Simulation summary

In the lab, SrAl4O7 (C2/c) shows an optical gap of 5.11 eV (powder, doped with 15% Dy3+, combustion synthesis, UV absorption).
Task: estimate the DFT (PBEsol) result for monoclinic strontium dialuminate (C2/c).
Answer: calculated band gap 3.80 eV

Task: estimate the SevenNet-l3i5 (machine-learned potential) result for SnZrSe3 (R3m).
Answer: volume 30.8 Å³ per atom

Q: What does DFT (PBEsol) give for tetragonal MnZrSr2O6 (P4/mmm) (remark: not the ground state)?
A: The largest spin moment on one atom is 2.817 μB.

Q: What does MACE-MPA-0 (machine-learned potential) give for EuPbTi2O6 (P4/mmm)?
A: The bulk modulus is 179 GPa.

Task: estimate the DFT (PBE) result for trigonal CuIn2 (P-3m1).
Answer: volume 21.4 Å³ per atom

Q: What does PET-OMat-S (machine-learned potential) give for tetragonal WGeSi (I4mm) (-2% biaxial strain in the (001) plane)?
A: The energy relative to the unstrained cell is 15.90 meV/atom and the mean in-plane stress, positive in tension is -9.065 GPa.

Task: estimate the DFT (PBE) result for tetragonal NbZrN2 (P4/mmm) (-3% uniaxial strain along [110]).
Answer: volume 11.2 Å³ per atom

Q: What does DFT (PBE) give for orthorhombic Nb3TaP4 (Pmm2)?
A: The shear modulus (Hill average) is 107.8 GPa, the Young's modulus (Hill average) is 272.5 GPa, the Poisson's ratio (Hill average) is 0.263, the longitudinal speed of sound in a polycrystal is 6.652 km/s, the transverse speed of sound in a polycrystal is 3.771 km/s and the elastic Debye temperature is 495.7 K.

As measured, unstrained LiCoO2 (rhombohedral layered, R-3m) has a highest zone-centre phonon of 595 cm⁻¹ (Raman spectroscopy).
Q: What does vdW-DF-cx give for layered lithium cobalt dioxide (R-3m) (+0.5% uniaxial strain along [0001]) (remark: without LO-TO splitting)?
A: The highest zone-center phonon is 578 cm⁻¹.

Q: What does revTPSS give for CoPtSi2Ge2 (R-3m) (remark: doubtful: it includes the strain energy of another functional's geometry)?
A: The formation energy is -0.36 eV per atom.

Q: What does DFT-LDA give for orthorhombic TaTiSi4 (Amm2) (+1.5% biaxial strain in the (001) plane)?
A: The density of states within about 0.2 eV of the Fermi level is 0.422 states/eV per atom, the energy relative to the unstrained cell is 6.495 meV/atom and the mean in-plane stress, positive in tension is 4.780 GPa.

As measured, GeS (alpha-SnS type, Pnma) has a bulk modulus of 40.7 GPa.
Task: estimate the PET-OMat-S (machine-learned potential) result for GeS (R3m).
Answer: bulk modulus 38 GPa

Q: What does DFT (r2SCAN) give for Li8HfO6 (R-3) (at 2.5 GPa) (remark: doubtful)?
A: The electron effective mass is 1.56 electron masses.

Task: estimate the DFT (PBE) result for face-centered cubic titanium.
Answer: density of states at the Fermi level 1.650 states/eV per atom and mean Fermi velocity 3.583 10⁵ m/s

Task: estimate the DFT (PBEsol) result for VFe2Sn (Fm-3m) (remark: not the ground state).
Answer: formation energy -0.08 eV per atom

Q: What does GFN1-xTB (tight binding) give for trigonal Ga3PAs2 (P3m1) (+1.5% biaxial strain in the (0001) plane)?
A: The volume is 24.0 Å³ per atom.

Measurements on HfO2 (P21/c) find a volume of 11.53 Å³/atom (diffraction).
Task: estimate the DFT (PBE) result for baddeleyite-type hafnium(IV) oxide.
Answer: volume 11.7 Å³ per atom

Experiment gives unstrained GeTe (rhombohedral, R3m) a highest zone-centre phonon of 123 cm⁻¹ (A1 mode, Raman).
Q: What does PET-OMAD-S (machine-learned potential) give for rhombohedral germanium(II) telluride (-2.4% biaxial strain in the (10-10) plane, other dimensions held) (remark: without LO-TO splitting)?
A: The highest zone-center phonon is 77 cm⁻¹.

Q: What does HSE06@PBE give for Sn2Ge3Si3 (Cm) (+2% uniaxial strain along [100])?
A: The calculated band gap is 0.63 eV.

Task: estimate the DFT (PBE) result for Si3Ge3N8 (Pm).
Answer: lattice constant a 7.866 Å, lattice constant b 3.014 Å, lattice constant c 7.896 Å, density 4.230 g/cm³, mean distance to the nearest neighbour 1.771 Å and β of the conventional cell 119.7 °

In the lab, Ni (Fm-3m) shows a volume of 10.94 Å³/atom (293 K, diffraction).
Task: estimate the rev-vdW-DF2 result for nickel.
Answer: volume 10.6 Å³ per atom

Task: estimate the DFT-LDA result for trigonal MoTaSeSTe2 (P3m1) (remark: doubtful: it includes the strain energy of another functional's geometry).
Answer: formation energy -0.55 eV per atom

Task: estimate the DFT (PBE) result for a sheet of CrOBr.
Answer: calculated band gap 0.63 eV

Q: What does PET-OMat-S (machine-learned potential) give for rhombohedral WV8Ta3 (R3m) (+1.2% biaxial strain in the (0001) plane)?
A: The volume is 15.1 Å³ per atom.

Q: What does PBE+U give for monoclinic Fe2Na7CsO6 (C2/m)?
A: The largest spin moment on one atom is 3.680 μB.

Q: What does PET-OMat-S (machine-learned potential) give for cubic CuZr3 (Pm-3m) (-1.5% uniaxial strain along [111])?
A: The volume is 20.0 Å³ per atom.

Experiment gives Sn (I4/mmm) a bulk modulus of 56.65 GPa (body-centered tetragonal, high-pressure phase, extrapolated to zero pressure, diamond anvil XRD).
Task: estimate the DFT-LDA result for bct elemental tin (I4/mmm).
Answer: bulk modulus 58 GPa

Task: estimate the DFT (r2SCAN) result for gamma-platinum dibismuthide (-4.5% biaxial strain in the (0001) plane).
Answer: mean in-plane stress, positive in tension -5.402 GPa

Task: estimate the DFT-LDA result for Cd6Se5Te (Cm) (-1.6% biaxial strain in the (100) plane).
Answer: calculated smallest direct gap 0.219 eV

Task: estimate the WC result for orthorhombic Ga3PSb2 (Imm2) (-3.6% biaxial strain in the (010) plane, other dimensions held).
Answer: energy relative to the unstrained cell 34.91 meV/atom and mean in-plane stress, positive in tension -6.399 GPa

Q: What does DFT (PBE) give for Au (Im-3m)?
A: The density of states within about 0.2 eV of the Fermi level is 0.284 states/eV per atom and the mean Fermi velocity is 14.02 10⁵ m/s.

When MgO (Fm-3m) is measured, the shear modulus is 128 GPa. When MgO (cubic, Fm-3m) is measured, the Young's modulus is 320 GPa.
Task: estimate the DFT (PBE) result for h-MgO (P63/mmc).
Answer: shear modulus (Hill average) 62.78 GPa, Young's modulus (Hill average) 161.6 GPa and energy relative to the rocksalt structure 37.00 meV/atom